DFT results

At the r2SCAN level, Sn2InAg in Pmm2 shows an avg. Fermi velocity v_F of 9.556 10⁵ m/s.
According to r²SCAN+rVV10, NiAs-type TiS (-2.4% biaxial strain in (10-10), no Poisson relaxation) has an avg. Fermi velocity v_F of 2.922 10⁵ m/s, a strain-induced change in total energy of 21.02 meV/atom and an average of the two in-plane principal stresses (tension taken as positive) of -9.926 GPa.
At the PBEsol level, Ge3C in R3m (ε = -2.25% along [11-20], all other strain components zero) shows an avg. Fermi velocity v_F of 4.434 10⁵ m/s, a Drude plasma energy ħω_p averaged over directions of 2.996 eV, a directionally averaged resistivity–mean free path product of 32.13 10⁻¹⁶ Ω m², a strain-induced change in total energy of 3.859 meV/atom and a uniaxial stress (+ tensile, − compressive) of -3.201 GPa.
At the LDA+SOC level, SnMg in Pm-3m (fixed InSn cell) (remark: doubtful) shows an avg. Fermi velocity v_F of 11.39 10⁵ m/s.
According to HSEsol, Al3Ag in Pmmm (remark: doubtful) has an avg. Fermi velocity v_F of 12.99 10⁵ m/s.
According to OFR2, Ag2CuZn in P4mm (on the lattice of Ir2CuZn) (remark: doubtful) has an avg. Fermi velocity v_F of 10.67 10⁵ m/s.
At the HSE06 level, PdV in P4/nmm (fixed TaPd cell) (remark: doubtful) shows an avg. Fermi velocity v_F of 2.811 10⁵ m/s.
According to v2-sregTM, L1₂-ordered AgPt3 has an avg. Fermi velocity v_F of 4.280 10⁵ m/s.
According to OFR2, MgYPdRh in F-43m (on the lattice of MgYPdAu) has an avg. Fermi velocity v_F of 4.662 10⁵ m/s.
According to PBEsol, ZnMoTa2 in P4/mmm (remark: doubtful) has an avg. Fermi velocity v_F of 3.954 10⁵ m/s.
Measurements on unstrained AuTi (orthorhombic Pmma) find an ordered moment of 0.15 μB (for Ti, neutron diffraction). According to r²SCAN+rVV10, B19 AuTi (+1.5% biaxial strain in (001), no Poisson relaxation) has an avg. Fermi velocity v_F of 3.638 10⁵ m/s, an electron spin polarization in an energy window around E_F of 9.34 %, a highest spin magnetic moment among all atomic sites of 1.009 μB, a strain-induced change in total energy of 7.621 meV/atom and an average of the two in-plane principal stresses (tension taken as positive) of 4.604 GPa.
According to PBEsol, CuLi in Pm-3m (remark: doubtful) has an avg. Fermi velocity v_F of 9.143 10⁵ m/s.